With PBEsol, we obtain for the (100) surface of rutile molybdenum(IV) oxide (P4_2/mnm) (4.6 Å slab) a magnetic moment of 0.38 μB/atom.

Experiment gives TiO2 (P42/mnm) an ionisation energy of 8.2 eV ((110) face). Calculations on the (100) surface of rutile (titanium(IV) oxide) (6.9 Å slab) with optB86b-vdW yield an ionization potential (IP) of 7.98 eV.

With PBE+D3, we obtain for neutral antisite As on the In sublattice (As(In)) (site 4 of 4) in tetragonal As6In7Sb (I-4m2) (28-atom supercell, referenced to the pure elements) (remark: doubtful: it includes the strain energy of another functional's geometry) an E_form of 1.27 eV.

With r2SCAN+rVV10, we obtain for rhombohedral graphite (carbon) (R-3m) a calculated energy gap between occupied and unoccupied states of 0.000 eV.

Calculations on a substitutional Hf impurity at the Ta site (Hf(Ta)) in orthorhombic N2NbTa (Imm2) (1 of 9 replaced) with PBE yield a unit-cell edge length a of 2.914 angstrom, a cell parameter along the b axis of 2.916 angstrom, a unit-cell edge length c of 10.35 angstrom, an average distance from the impurity site to the 6 nearest atoms of 2.261 angstrom and a volumetric strain based on volume per atom of 0.418 %.

Calculations on neutral antisite Ta on the Sn sublattice (Ta(Sn)) in tetragonal Ba2O6SnTa (P4/mmm) (40-atom supercell) with PBEsol yield an average DOS within approximately ±0.4 eV of the Fermi level of 0.172 states/eV per atom.

With PET-OMat-S (machine-learned potential), we obtain for a neutral P vacancy (site 2 of 2) in Ga4P3As (P-4m2) (32-atom cell, from the pure elements) an E_form of 3.11 eV.

Calculations on a substitutional Cu impurity at the Zn site (Cu(Zn)) in rhombohedral AlO4ScZn (R3m) (1 of 4 replaced) with PBE yield a total spin moment ms of the cell of 1 μ_B and a largest on-site spin moment of 0.621 μ_B.